At the PET-OMat-S (machine-learned potential) level, Ni2GeSi in Cm (remark: without LO-TO splitting) shows a highest Γ-point phonon frequency of 374 1/cm.

According to PBE, HfSb in Pm-3m (fixed HfPb cell) (remark: without LO-TO splitting) has a highest Γ-point phonon frequency of 106 1/cm.

At the PBE level, rock-salt zinc oxide (remark: without LO-TO splitting) shows a highest Γ-point phonon frequency of 210 1/cm. Measurements on ZnO (P63mc) find a highest zone-centre phonon of 551.7 cm⁻¹ (single crystal, 10 K, inelastic neutron scattering).

At the PBEsol level, Co2Pd in P-3m1 (remark: without LO-TO splitting) shows a highest Γ-point phonon frequency of 298 1/cm.

According to PET-MAD-S 1.6+D3(BJ) (machine-learned potential), Zn4MgSSe4 in Imm2 (remark: without LO-TO splitting) has a highest Γ-point phonon frequency of 371 1/cm.

According to rigid-ion Morse (force field), manganese metagermanate (MnGeO3) in R3c (remark: doubtful; without LO-TO splitting) has a highest Γ-point phonon frequency of 939 1/cm.

According to Stillinger-Weber (force field), ordered HgSe0.2Te0.8 in R3m (remark: without LO-TO splitting) has a highest Γ-point phonon frequency of 201 1/cm.

According to PET-OMat-S (machine-learned potential), CuPtCo in I4mm (remark: without LO-TO splitting) has a highest Γ-point phonon frequency of 249 1/cm.